C54 titanium disilicide (space group Fddd), -2.4% uniaxial strain along [010] / DFT (PBE) (remark: doubtful: the average over energy may be far from the value at the Fermi level itself, and can even change the other way) / mean density of states in a window of roughly ±0.2 eV centred on E_F 0.368 states/eV per atom
KLaHf2O6 (space group P4/mmm), at 1.5 GPa / MACE-MPA-0+D3(BJ) (machine-learned potential) (remark: without LO-TO splitting) / highest-frequency Γ mode without LO–TO splitting 797 cm-1
cubic tantalum nickel silicide TaNiSi (space group F-43m), on the lattice of VNiSi / SevenNet-0 (machine-learned potential) / lowest optical phonon frequency at Γ (imaginary shown as negative) 263.9 cm-1
rhombohedral potassium yttrium sulfide KYS2 (space group R-3m), +1.5% uniaxial strain along [11-20] / DFT (r2SCAN) (remark: doubtful) / electron effective mass m* 0.58 m_0
tetragonal double perovskite Sr2CdWO6 / DFT (PBEsol) / atomic volume 13.5 Å^3/atom
AgRu3 (space group Pm-3m) / PBE+D3(BJ) (remark: without LO-TO splitting) / highest-frequency Γ mode without LO–TO splitting 229 cm-1
orthorhombic CSi4 (space group Imma) / DFT (r2SCAN) / computed band gap 0.00 eV; vs lab value: Si0.8C0.2 (alloy, amorphous): band gap = 2.0 eV (film, plasma-deposited from SiH4 and C2H4)
orthorhombic Sr2OBr2 (space group Cmmm) / WC / ΔE_f -2.62 eV per atom
rhombohedral indium monosulfide (InS) (space group R3m), on the lattice of InSe / PBE+D3(BJ) / average nearest-neighbor distance ⟨d_NN⟩ 2.580 angstrom / average of the 3 shortest interatomic distances from the S site 2.580 angstrom
FeB2 (space group Pnma), -1% biaxial strain in the (010) plane / DFT (PBEsol) (remark: without LO-TO splitting) / highest-frequency Γ mode without LO–TO splitting 944 cm-1
orthorhombic niobium disilicide (NbSi2) (space group Cmcm) / DFT (PBEsol) / mean density of states in a window of roughly ±0.2 eV centred on E_F 0.424 states/eV per atom
anatase-type zirconium dioxide / DFT (PBEsol) / total (electronic + ionic) dielectric constant 15.5; vs lab value: ZrO2 (phase not stated): static permittivity = 25 (approximate value)
rhombohedral Ge3Si (space group R-3m), +0.5% biaxial strain in the (0001) plane / Tersoff (force field) / lowest optical phonon frequency at Γ (imaginary shown as negative) 75.70 cm-1
trigonal Mo2S3Se (space group P-3m1), P-3m1 order with 20% unlike pairs / MACE-MPA-0+D3(BJ) (machine-learned potential) / E − E(P3m1 ordering) 0.307 meV per atom
trigonal magnesium cadmium telluride MgCdTe2 (space group P3m1) / DFT (PBEsol) / crystal density 4.809 g/cm³ / average nearest-neighbor distance ⟨d_NN⟩ 2.797 angstrom / cell parameter a 4.576 angstrom / c-axis lattice parameter 22.39 angstrom / average of the 4 shortest interatomic distances from the Te site 2.801 angstrom
monoclinic indium aluminum nitride In7AlN8 (space group Pm), -0.5% biaxial strain in the (001) plane / DFT (r2SCAN) / computed band gap 0.35 eV
1T-hafnium diselenide, -0.5% biaxial strain in the (0001) plane / hybrid DFT (HSE06) / computed min. direct gap 2.115 eV; vs lab value: unstrained HfSe2 (1T, P-3m1): smallest direct gap = 2.02 eV (reflectivity)
SrZnRuO4 (space group I4mm) / DFT (PBEsol) / crystal density 6.066 g/cm³ / average nearest-neighbor distance ⟨d_NN⟩ 1.960 angstrom / cell parameter a 3.767 angstrom / c-axis lattice parameter 12.27 angstrom / average distance from the Zn site to its first coordination shell 1.901 angstrom
orthorhombic Au3TaS2Te2 (space group Cmm2), -1.6% biaxial strain in the (010) plane / DFT (r2SCAN) / d_max from Te to its first coordination shell 2.748 angstrom / out-of-plane strain ε_⊥ for the (010) orientation 1.043 %
orthorhombic lead hafnium sulfide PbHfS3 (space group Pnma), -1.5% uniaxial strain along [010] / DFT (PBEsol) / E_strain 1.721 meV per atom / axial stress under uniaxial loading (tensile positive) -1.579 GPa
rocksalt scandium nitride, +2.25% shear strain between [110] and [001] / PET-OMat-S (machine-learned potential) / lowest optical phonon frequency at Γ (imaginary shown as negative) 273.2 cm-1
cubic zinc oxide (ZnO) (space group F-43m), -3% uniaxial strain along [111] / DFT (PBEsol) / cell parameter a 4.542 angstrom / crystal density 5.774 g/cm³ / average nearest-neighbor distance ⟨d_NN⟩ 1.966 angstrom / shortest bond length from Zn to its first coordination sphere 1.966 angstrom / d_max from Zn to its first coordination shell 1.968 angstrom / ⟨ε_⊥⟩ 0.933 %; vs lab value: unstrained ZnO (zinc blende, F-43m): a = 4.463 Å; unstrained ZnO (zincite, P63mc): density = 5.66 g/cm³ (293 K)
hexagonal barium strontium manganese oxide BaSrMn2O6 (space group P-6m2), +1.2% uniaxial strain along [1-100] / DFT (r2SCAN) (remark: not the ground state) / net magnetic moment μ 0.60 μ_B/atom
tetragonal pentamolybdenum trisilicide, +3% biaxial strain in the (110) plane / DFT (r2SCAN) / mean density of states in a window of roughly ±0.4 eV centred on E_F 0.632 states/eV per atom